Crystal & Space group & Case & Functional & Remark & Result & experiment \\
\hline
Na3MoO3F3 & R3 & (0001)-plane biaxial strain: -3% & r²SCAN0 & - & theoretical band gap 6.65 eV & - \\
CsZn4BiAs2 & P4/mmm & - & DFT (LDA) & - & DOS within ~0.2 eV of EF 0.128 states/eV per atom & - \\
RuAl & I41/amd & - & r²SCAN+SOC & - & mean atomic volume 13.7 Å^3/atom & RuAl (Pm-3m): volume = 13.39 Å³/atom (diffraction) \\
C2GeSi7 & Imm2 & - & hybrid DFT (HSE06) & doubtful: it includes the strain energy of another functional's geometry & ΔEf 0.31 eV/atom & - \\